Calculated properties

GFN1-xTB (tight binding) predicts that NbRu3O8 (space group R-3) (-2.4% uniaxial strain along [1-100]) has a volume of 9.8 Å³/atom. r²SCAN gives Be2Ta (space group Fd-3m) (at 9 GPa) a volume of 10.9 Å³/atom. rev-vdW-DF2 predicts that BiSb₃Se₃Te₃ (space group R3m) has a volume of 30.3 Å³/atom. When W (Im-3m) is measured, the volume is 15.85 Å³/atom (diffraction). AM05 gives W (space group P6₃/mmc) a volume of 16.0 Å³/atom. r²SCAN predicts that TiVGe₂Si₂ (space group F222) has a volume of 14.2 Å³/atom. Experiment gives YNbO4 (C2/c) at ambient pressure a volume of 12.22 Å³/atom (diffraction). LDA predicts that YNbO4 (space group P-4m2) (at 6 GPa) has a volume of 10.6 Å³/atom. r²SCAN gives ordered Si₀.₅Ge₀.₅ (space group I4̄m2) (+1% uniaxial deformation along [110]) a volume of 21.6 Å³/atom. PBE+D3(BJ) gives FeNbSe4 (space group Cm) (+0.5% biaxial strain in the (100) plane) a volume of 19.7 Å³/atom.